Calculated properties

Within BLYP, Li3Na3Sb2 (space group P3m1, trigonal) (remark: doubtful: it includes the strain energy of another functional's geometry) is found to have an E_form of -0.58 eV per atom.
The (010) surface of NbWSi4 (space group P21/m) (9.1 Å film) was studied in PBEsol, where its density of states N(E) averaged over approximately EF ± 0.2 eV equals 0.561 states/eV per atom.
The (001) face of CoGeNiSi (space group P21, monoclinic) (13.6-Å-thick slab) was studied in SevenNet-l3i5 (machine-learned potential), where its surface formation energy equals 0.77 J/m2.
Experimentally, AgLi (Pm-3m) has a volume of 15.90 Å³/atom (diffraction). Within PBEsol, CsCl-type AgLi (space group Pm-3m) is found to have an average volume per atom of 15.2 Å^3/atom.
Measurements on HfTiO4 (orthorhombic, Pbcn) find an optical gap of 3.42 eV (nanostructure, nanocrystalline sputtered film, allowed indirect transition, optical transmission). The (100) surface of HfTiO4 (space group I-4m2) (3.9 Å film) was studied in HSE03, where its calculated bandgap energy equals 5.05 eV.
Measurements on SiO2 (amorphous) find a mean surface energy of 0.259 J/m² (296 K, surface enthalpy, dried precipitated silica gel, heat of solution calorimetry). The (001) surface of α-cristobalite SiO2 (space group P43212) (8.8 Å film) was studied in PBEsol, where its surface formation energy equals 2.04 J/m2.
A neutral Se monovacancy in a sheet of GaInSSe (periodic cell with 36 atoms) was studied in optB86b-vdW (remark: doubtful), where its E_vac − E_CBM equals 4.83 eV.
A two-dimensional crystal of BiSSbTe2 (space group R3m, rhombohedral) (N = 2 layers) was studied in LDA, where its calculated bandgap energy equals 0.44 eV.
Within SevenNet-0 (machine-learned potential), a neutral O monovacancy (next to 3 Pt) in IrO4Pt (space group P-3m1, trigonal) (supercell size: 24 atoms, reference: pure elements) (remark: doubtful: it includes the strain energy of another functional's geometry) is found to have a defect formation enthalpy ΔHf of 2.69 eV.
When bulk KBiS2 (alloy, Fm-3m) is measured, the band gap is 1.23 eV (diffuse reflectance). Within HSE06, the (11-20) face of beta-potassium bismuth sulfide (10.4-Å-thick slab) is found to have a calculated Eg^dir of 1.803 eV.
Within PET-MAD-S 1.6 (machine-learned potential), Li2AgF5 (space group Cmcm) is found to have an E_form of -2.15 eV per atom.
Within LDA, the (11-20) face of Pb2STe (space group R-3m, rhombohedral) (4.4-Å-thick slab) is found to have an ionization potential (IP) of 4.86 eV.
GeSiW (space group I4mm, tetragonal) was studied in PBE, where its density of states N(E) averaged over approximately EF ± 0.2 eV equals 0.174 states/eV per atom, its average electron speed at the Fermi level equals 4.794 10⁵ m/s, its Voigt–Reuss–Hill shear modulus equals 156.9 GPa, its Young's modulus (Voigt–Reuss–Hill average) equals 372.4 GPa, its c11 equals 362.4 GPa and its c12 equals 127.0 GPa.
Within PBE, IrO8Pt2Rh (space group Immm, orthorhombic) is found to have a density of states N(E) averaged over approximately EF ± 0.4 eV of 0.555 states/eV per atom, a degree of spin polarisation around EF of -0.89 %, a maximum local spin moment of 0.228 μ_B and a mixing enthalpy with respect to Cmmm RhPtO4 and Cmmm IrPtO4 of -7.627 meV per atom.
Within LDA, Mo3S2Se3Te3W (space group Pm, monoclinic) is found to have a hole effective mass mh* harmonically averaged over directions of 1.243 m0.
α-cesium lead chloride was studied in HSE06@PBE, where its calculated bandgap energy equals 2.66 eV.
Cd3Se3TeZn (space group Amm2, orthorhombic) was studied in r2SCAN, where its hole effective mass mh* harmonically averaged over directions equals 0.239 m0 and its mixing enthalpy with respect to Amm2 Cd3ZnTe4 and Amm2 Cd3ZnSe4 equals -2.720 meV per atom.
Ge2Si2TaTi (space group F222, orthorhombic) was studied in PET-OMat-S (machine-learned potential), where its average volume per atom equals 15.4 Å^3/atom.
Within HSE06@PBE, the (110) face of chalcopyrite magnesium silicon nitride (11.4-Å-thick slab) is found to have an E_vac − E_CBM of 2.24 eV.
Within LDA, CdSnSeTe (space group R3m) (remark: doubtful: it includes the strain energy of another functional's geometry) is found to have an E_form of -0.35 eV per atom.
Within PBE, a neutral Mo vacancy (next to 4 Mo, 2 Ta and 2 Ti) in TiTaMo4 (space group Amm2) (36-atom cell) is found to have a density of states N(E) averaged over approximately EF ± 0.4 eV of 0.783 states/eV per atom.
In the lab, TiO2 (anatase, I41/amd) shows a mean surface energy of 0.74 J/m² (anhydrous surface). Within MACE-MPA-0 (machine-learned potential), the (110) surface of anatase TiO2 (space group I41/amd) (6.6 Å film) is found to have a surface formation energy of 1.17 J/m2.
Experimentally, bulk SnO2 (tetragonal, P42/mnm) has a band gap of 3.6 eV. The (100) face of rutile tin dioxide (7.2-Å-thick slab) was studied in revPBE, where its calculated bandgap energy equals 1.65 eV.
C2TiV (space group R-3m, rhombohedral) was studied in PBE, where its cell parameter a equals 2.993 Å, its cell parameter along the c axis equals 14.71 Å, its ρ equals 5.360 g/cm³, its average nearest-neighbor distance ⟨dNN⟩ equals 2.106 Å and its minimum atomic pair distance r_min equals 2.093 Å.
Experiment gives Br2Na4O (I4/mmm) a = 4.521, c = 14.908 Å (X-ray diffraction). Within LDA, Br2Na4O (space group I4/mmm, tetragonal) is found to have a cell parameter a of 4.395 Å, a cell parameter along the c axis of 14.51 Å, a ρ of 3.173 g/cm³, an average nearest-neighbor distance ⟨dNN⟩ of 2.391 Å and a minimum atomic pair distance r_min of 2.197 Å.
Within PBE+D3(BJ), a two-dimensional crystal of In6SSe3Te2 (space group Cm, monoclinic) (1L) is found to have an E_form of -0.35 eV per atom.
Within HSE06, As3O12Pb2Sb (space group P312, trigonal) is found to have a calculated bandgap energy of 3.26 eV.
The (110) face of GeO4Si (space group I41md, tetragonal) (6.5-Å-thick slab) was studied in SCAN, where its calculated bandgap energy equals 3.55 eV.
In experiments on ZnTe (F-43m), the surface energy is 0.56 J/m² ((110) face, fracture energy, fracture experiments). The (10-10) face of wurtzite zinc telluride (space group P63mc, hexagonal) (11.1-Å-thick slab) was studied in MACE-MPA-0 (machine-learned potential), where its surface formation energy equals 0.18 J/m2.
Within PBE+D3(BJ), a neutral Mo vacancy (next to 6 S) in Mo2S2SeTe (space group P3m1) (24-atom cell) is found to have an average outward displacement of the defect's nearest neighbors of 0.039 Å and a largest displacement magnitude among host-lattice atoms of 0.064 Å.
The (110) surface of NiZnAs2Te2 (space group Pmn21) (8.2 Å film) was studied in PBEsol, where its E_vac − E_CBM equals 4.91 eV.
Within optB88-vdW, Al substituting for Si (site 2 of 4) in GeSi2C2Sn (space group P3m1) (1 in 12) is found to have a density of states N(E) averaged over approximately EF ± 0.4 eV of 0.131 states/eV per atom.